DFT results

When NaLiTe (space group P4/nmm) is calculated with MACE-MPA-0+D3(BJ) (machine-learned potential), the volume is 23 Å³ per atom. Experimentally, NaLiTe (Pnma) has a volume of 25.07 Å³/atom (diffraction). When TiNbMo2 (space group C2/m) is calculated with MACE-MPA-0 (machine-learned potential), the volume is 16 Å³ per atom. We ran r²SCAN on VGeSi (space group F222) and found that its volume is 13 Å³ per atom. When MgVAsP (space group P-3m1) (4 + 4 superlattice) is calculated with GGA-PBE, the volume is 17 Å³ per atom. We ran SevenNet-l3i5 (machine-learned potential) on ScInGa2O6 (space group R3) (1 + 1 superlattice) and found that its volume is 11 Å³ per atom. We ran GGA-PBEsol on Mg3SbAs (space group P2/m) (1 + 1 superlattice) and found that its volume is 23 Å³ per atom. We ran PBE+D3(BJ) on MoWS3Se (space group P3m1) (1 + 1 superlattice) and found that its volume is 18 Å³ per atom. We ran WC on HfTiN2 (space group C2/m) and found that its volume is 11 Å³ per atom. When AlGaAsSb (space group Pm) (2 + 2 superlattice) is calculated with LDA, the volume is 25 Å³ per atom. When AgAu (space group P3m1) (2 + 2 superlattice) is calculated with CHGNet 0.3.0 (machine-learned potential), the volume is 18 Å³ per atom. When CuAgIn2S4 (space group P-4m2) (1 + 1 superlattice) is calculated with GGA-PBEsol, the volume is 22 Å³ per atom. We ran GGA-PBE on Pt (space group Fm-3m) and found that its volume is 16 Å³ per atom. In experiments on it, the volume is 15.09 Å³/atom (diffraction). We ran MACE-MPA-0 (machine-learned potential) on bcc Mo and found that its volume is 16 Å³ per atom. When it is measured, the volume is 15.57 Å³/atom (diffraction). We ran GGA-PBE on TiMoSi2 (space group P-6m2) and found that its volume is 15 Å³ per atom. When WMoSe2S2 (space group P3m1) (4 + 4 superlattice) is calculated with r2SCAN+rVV10, the volume is 19 Å³ per atom. When PtAu (space group Cmme) (4 + 4 superlattice) is calculated with GGA-PBEsol, the volume is 16 Å³ per atom. When SnSiO4 (space group P-421m) is calculated with GGA-PBEsol, the volume is 10 Å³ per atom. When ZrWN2 (space group P-3m1) (1 + 1 superlattice) is calculated with GGA-PBEsol, the volume is 11 Å³ per atom. When InGaN2 (space group P3m1) is calculated with GFN1-xTB (tight binding), the volume is 15 Å³ per atom. When InAlSbAs (space group Pm) (2 + 2 superlattice) is calculated with GGA-PBE, the volume is 30 Å³ per atom. We ran GGA-PBEsol on Cd2Zn2Se2TeS (space group P3m1) (1 + 1 superlattice) and found that its volume is 26 Å³ per atom. When GaBNAs (space group P3m1) is calculated with SevenNet-l3i5 (machine-learned potential), the volume is 13 Å³ per atom. We ran PET-OMat-S (machine-learned potential) on CoIrAl2 (space group P4/mmm) and found that its volume is 13 Å³ per atom. When MnCdPI (space group P3m1) is calculated with MACE-MPA-0 (machine-learned potential), the volume is 24 Å³ per atom.